Computed values

PBEsol predicts that Pb4SeS3 (Pm-3m) has a volume of 26 Å³/atom. PBE+D3(BJ) gives WMoS2Te2 (Pm) an E_f of -0.5 eV/atom. Experimentally, NbSe2 (P63/mmc) has a work function of 5.9 eV. LDA predicts that a sheet of 3R-NbSe2 (R3m) (1 layer) has a vacuum work function of 5.9 eV. HSEsol predicts that a sheet of GeSb2Se2Te2 (R3m) (2 layers) has a calculated E_g of 0.3 eV. rev-vdW-DF2 predicts that SnPtSe4 (P2/m, no. 10) (remark: doubtful: it includes the strain energy of another functional's geometry) has an E_f of -0.3 eV/atom. PBE gives the (11-20) HfNbC2 surface (R-3m, no. 166) (8.0 Å thick film) a γ_surf of 3.2 J/m2. PBE predicts that the (11-20) surface of HfTa (R-3m) (10.6 Å film) has a vacuum work function of 3.0 eV. PBEsol predicts that In3Al2P3As2 (Cm) has an electron effective mass of 0.08 m_e. PBEsol predicts that a neutral Mg vacancy in MgRuSn4 (I4/mcm) (24-atom cell) (remark: doubtful) has a density of states within about 0.4 eV of the Fermi energy of 0.293 states/eV per atom. PET-OMAD-S (machine-learned potential) gives a Cu atom occupying a Pb lattice site (site 2 of 2) in Pb2SnS3 (P21/m, no. 11) (substituted fraction x = 1/8) a ΔE_sub of 1.0 eV. HSE06@PBE predicts that an ultrathin sheet of WSeTe (P-3m1, no. 164) (layer number N = 1) (remark: doubtful) has an EA of 3.5 eV. rVV10 gives an ultrathin sheet of PbSnSe2Te (R3m, no. 160) (layer number N = 1) a density of states within about 0.2 eV of the Fermi energy of 0.454 states/eV per atom.